Calculated properties

crystal  space group  system  observed  theory  volume per atom [Å³/atom]
zincblende BP  F-43m  -1% uniaxial strain along [110]  unstrained BP (F-43m): volume 11.77 Å³/atom (diffraction)  DFT (PBE)  11.7